{"compound": "Cs6OBr4", "space_group": "R-3c", "system": "-2.25% (10-10) biaxial strain", "method": "SCAN", "ΔE vs. the undeformed cell [meV atom⁻¹]": 3.742, "⟨σ∥⟩ (tension positive) [GPa]": -0.594}
{"compound": "Hg2ZnS3", "space_group": "C2", "method": "GGA-PBE", "calculated minimum direct band gap [eV]": 1.606}
{"compound": "Te", "space_group": "Pm-3m", "method": "GGA-PBE", "volume [Å³/atom]": 32.7, "lab value": "Te (P3121): volume 34.00 Å³/atom (diffraction)"}
{"compound": "BN", "system": "2D form", "method": "GGA-PBE", "calculated band-gap energy [eV]": 4.61}
{"compound": "SnPtS4", "space_group": "P3m1", "method": "rVV10", "remark": "doubtful: it includes the strain energy of another functional's geometry", "formation energy per atom [eV atom⁻¹]": -0.46}
{"compound": "SrPbAsI", "space_group": "Pmm2", "method": "LDA", "remark": "doubtful: the gap is so narrow that the bands may be crossed or inverted", "calculated band-gap energy [eV]": 0.05}
{"compound": "LaSO", "space_group": "Cmce", "system": "-1.5% uniaxial strain parallel to [100]", "method": "MACE-MPA-0 (machine-learned potential)", "frequency of the lowest Γ-point optical mode (negative values denote imaginary frequencies) [cm-1]": 105.1}
{"compound": "HfZnO3", "space_group": "R32", "method": "GGA-PBEsol", "calculated band-gap energy [eV]": 3.29}
{"compound": "ZrGe2SiO8", "space_group": "C2/m", "method": "GGA-PBEsol", "formation energy per atom [eV atom⁻¹]": -2.39}
{"compound": "CoAl3", "space_group": "Pm-3m", "method": "LDA", "volume [Å³/atom]": 12.9}
{"compound": "RuFe2Pd", "space_group": "P4/mmm", "system": "-0.8% uniaxial strain along [100]", "method": "MACE-MPA-0 (machine-learned potential)", "ΔE vs. the undeformed cell [meV atom⁻¹]": 0.081, "σ (uniaxial, tension positive) [GPa]": -0.257}
{"compound": "SnS2", "space_group": "I-42d", "method": "GW (G0W0 from PBE)", "calculated minimum direct band gap [eV]": 2.946, "lab value": "SnS2 (CdI2 type, P-3m1): smallest direct gap 2.88 eV (single crystal, forbidden direct transitions, optical absorption)"}
{"compound": "In4SbBi3", "space_group": "Amm2", "system": "-1.6% uniaxial strain parallel to [010]", "method": "GGA-PBEsol", "a-axis length [angstrom]": 4.881, "lattice constant b [angstrom]": 9.662, "c-axis length [angstrom]": 9.774, "calculated density [g cm⁻³]": 8.704, "⟨dNN⟩ [angstrom]": 3.068, "minimum first-shell distance around Sb [angstrom]": 3.027}
{"compound": "InAsOF5", "space_group": "C2/m", "method": "HSE06@PBE", "calculated band-gap energy [eV]": 2.17}
{"compound": "MnFeCoNi", "space_group": "Pmm2", "method": "WC", "magnetization M [μB per atom]": 0.89, "lab value": "MnFeCoNi (fcc, Fm-3m): saturation moment per atom 0.19 μB (as-cast, not at 0 K)"}
{"compound": "W4S7Se", "space_group": "P3m1", "system": "+0.8% (0001) biaxial strain", "method": "GFN1-xTB (tight binding)", "ΔE vs. the undeformed cell [meV atom⁻¹]": 1.593, "⟨σ∥⟩ (tension positive) [GPa]": 1.817}